Task: estimate the DFT (r2SCAN) result for LaMnOTe2 in C2/m.
Answer: magnetic moment per atom 0.8 μ_B/atom

Task: estimate the rMS-RPBEl result for CdIn2SiO6 in R3, #146 (+4.5% uniaxial deformation along [0001], cell otherwise fixed).
Answer: average electron effective mass 0.19 m₀

Q: What does DFT-PBEsol give for CoPtPd6Si8 in Pm, #6?
A: The density is 8.181 g/cm³, the mean nearest-neighbour distance is 2.391 Å, the lattice parameter a is 5.999 Å, the b is 3.431 Å, the unit-cell parameter c is 11.02 Å and the conventional unit cell angle β is 90.14 degrees.

Q: What does PET-OMat-S (machine-learned potential) give for BeGa2SiN4 in I-42m?
A: The wavenumber of the lowest-lying optical phonon at the Brillouin zone centre (negative if imaginary) is 214.5 1/cm.

Q: What does rVV10 give for C8H18N2Te4 in C2/m, #12?
A: The average electron effective mass is 1.22 m₀.

Q: What does DFT-PBEsol give for ordered Sn0.2Ge0.8Te in Cm, #8?
A: The hole effective mass mh* harmonically averaged over directions is 0.076 m₀.

Q: What does DFT-PBEsol give for In6NP4As in P3m1, #156?
A: The B0 is 68 GPa.

Task: estimate the PET-OMAD-S (machine-learned potential) result for B2AsSb in R3m (on the lattice of B2PSb).
Answer: B0 154 GPa

Task: estimate the DFT (r2SCAN) result for In6S7 in P21/m, #11 (under biaxial strain of -0.75% in the (001) plane).
Answer: volume per atom 23 A^3/atom
In the lab, unstrained In6S7 (P21/m) shows a volume of 22.86 Å³/atom (diffraction).

Task: estimate the DFT (r2SCAN) result for NaLaTi2O6 in P4/mmm, #123 (under biaxial strain of -2% in the (100) plane).
Answer: unit-cell parameter c 7.670 Å, density 5.157 g/cm³, mean nearest-neighbour distance 2.062 Å, minimum first-shell coordination distance d_min of La 2.617 Å, longest La–neighbour distance in the first coordination sphere 2.725 Å and ε⊥ (normal to the (100) plane) 1.333 %

Q: What does PET-MAD-S 1.6 (machine-learned potential) give for Nb5W2 in R-3m?
A: The B0 is 144 GPa.

Task: estimate the DFT-PBEsol result for ordered Mg0.25Hg0.75Se0.75Te0.25 in P3m1, #156 (under biaxial strain of +3% in the (11-20) plane).
Answer: volume per atom 31 A^3/atom

Task: estimate the DFT (r2SCAN) result for Ta2IrAl5 in C2/m, #12 (uniaxial strain ∥ [010]: +1.2%).
Answer: volume per atom 16 A^3/atom

Q: What does PBEsol+DMFT give for CrRh2Pb in I4/mmm, #139 (under biaxial strain of +2% in the (001) plane)?
A: The largest long-lived d-shell local moment in the paramagnetic state is 3.878 Bohr magnetons and the largest instantaneous d-shell moment m_inst is 4.045 Bohr magnetons.

Q: What does PET-OMAD-S (machine-learned potential) give for alpha-Mg2C3?
A: The formation enthalpy is 0.2 eV atom⁻¹.
Measurements on it find a formation enthalpy of 79.5 kJ/mol (quoted from the NIST-JANAF tables).

Q: What does GAM give for CsMg3ZnPAs2 in Pmm2, #25 (under biaxial strain of -0.5% in the (010) plane)?
A: The average electron effective mass is 0.21 m₀.